[mBEEF] trigonal LiCaZnF₆ in #149, cell parameters taken from LiSrZnF₆ (remark: doubtful: a missing or small moment may come from starting with too little spin, or none): theoretical band gap = 0.00 eV
[DFT (r2SCAN)] orthorhombic ordered Al₀.₆₂₅In₀.₃₇₅ in #38 (remark: doubtful: it relaxed to a cell whose proportions differ from the given one's by over 8%): energy of formation = 0.20 eV/atom
[SCAN] monoclinic NaFeS₂ in #12 (remark: not the ground state; doubtful: it includes the strain energy of another functional's geometry): energy of formation = -0.67 eV/atom
[DFT (r2SCAN)] rhombohedral BaCaPCl in #160: volume = 30.4 Å³/atom
[MACE-MPA-0 (machine-learned potential)] InB3P2Sb2 in C2 (remark: without LO-TO splitting): top optical phonon = 435 cm-1
[DFT-PBEsol] cubic ZrNbRu₂ in #225: theoretical band gap = 0.00 eV
[HISS] Y2Co2In in Immm (remark: doubtful: the cell isn't fully relaxed): volume = 21.6 Å³/atom
[DFT (r2SCAN)] orthorhombic La₂RuPd in #38: energy of formation = -0.52 eV/atom
[hybrid DFT (HSE06)] tetragonal ordered AuIn₀.₂Al₀.₈ in #123: theoretical band gap = 0.00 eV
[revPBE0] monoclinic ordered Cd₀.₂₅Zn₀.₇₅S₀.₇₅Te₀.₂₅ in #8: lowest optical phonon at the zone centre (negative if imaginary) = 37.51 cm⁻¹
[DFT-PBEsol] monoclinic BaCu₂SiSe₂Te₂ in #5: shear modulus (Hill average) = 15.87 GPa, Young's modulus (Hill average) = 41.12 GPa, Poisson's ratio (Hill average) = 0.296, longitudinal speed of sound in a polycrystal = 3.131 km/s, transverse speed of sound in a polycrystal = 1.687 km/s
[optB86b-vdW] monoclinic ordered SnS₁.₅Te₀.₅ in #12 (remark: doubtful: it includes the strain energy of another functional's geometry): energy of formation = -0.40 eV/atom
[GAM] monoclinic Na₂Li₃InO₄ in #5: mean electronic relative permittivity = 3.461, long-wavelength refractive index (mean over directions) = 1.860
[DFT-PBEsol] rhombohedral HgIn₄Sb₄S in #160 (remark: without LO-TO splitting): top optical phonon = 292 cm-1
[SCAN0] rock-salt CdS: theoretical smallest direct gap = 3.768 eV; vs measured: CdS (greenockite, P63mc): band gap 2.4 eV
[DFT-PBEsol] Cs2K2TiTe4 in C222: energy of formation = -0.89 eV/atom
[MACE-MPA-0 (machine-learned potential)] orthorhombic La₃Y₃Li₃Mg₂Al in #44 (remark: without LO-TO splitting): top optical phonon = 246 cm-1
[hybrid DFT (HSE06)] ZnLaNi2As2 in P-3m1: volume = 16.7 Å³/atom
[BEEF-vdW] hexagonal close-packed Ti, +5.4% shear, axes [0001] and [112̄0]: density of states within about 0.2 eV of the Fermi level = 1.199 states/eV per atom, mean Fermi velocity = 2.551 10⁵ m/s, energy relative to the unstrained cell = 7.480 meV/atom, shear stress = 2.350 GPa
[r²SCAN+rVV10] monoclinic ZnCP₂ in #12: volume = 18.0 Å³/atom
[HSE06+D3] trigonal ZrP₂O₆F₂ in #164: volume = 14.0 Å³/atom
[DFT-PBEsol] rutile GeO₂ in #136, +3% shear, axes [001] and [100] (remark: without LO-TO splitting): top optical phonon = 818 cm-1; vs measured: unstrained GeO2 (rutile, P42/mnm): highest zone-centre phonon 870 cm⁻¹ (single crystal, nonpolarized backscattering Raman)
[PET-OMAD-S (machine-learned potential)] rhombohedral LiMgSeCl in #160 (remark: without LO-TO splitting): top optical phonon = 343 cm-1
[EAM (force field)] hcp Co in P63/mmc: volume = 11.1 Å³/atom; vs measured: volume 11.07 Å³/atom (diffraction)
[DFT (r2SCAN)] tetragonal Y₂NBi in #129 (remark: without LO-TO splitting): top optical phonon = 505 cm-1
[DFT-PBEsol] tetragonal VRhZn in #129, biaxial ε_∥ = -1%, (001) plane (remark: doubtful: the average over energy may be far from the value at the Fermi level itself, and can even change the other way): density of states within about 0.2 eV of the Fermi level = 0.648 states/eV per atom
[DFT-PBEsol] cubic KTaF₆ in #225: volume = 23.4 Å³/atom
[hybrid DFT (HSE06)] tetragonal TaRhRu₂ in #119: theoretical band gap = 0.00 eV
[rVV10] tetragonal Hf₃Se₂ in #139, uniaxial [110] strain of +1.5% (remark: without LO-TO splitting): top optical phonon = 187 cm-1
[hybrid DFT (HSE06)] tetragonal YMn₂Ga₂C in #123, uniaxial [100] strain of -3%, laterally clamped: lowest optical phonon at the zone centre (negative if imaginary) = 142.6 cm⁻¹
[PET-OMAD-S (machine-learned potential)] cubic MgLu₃O in #221, biaxial ε_∥ = +1%, (111) plane: energy relative to the unstrained cell = 1.962 meV/atom, mean in-plane stress, positive in tension = 1.589 GPa
[DFT-PBEsol] trigonal Mg₃Cd₂HgS₆ in #156: energy of formation = -0.94 eV/atom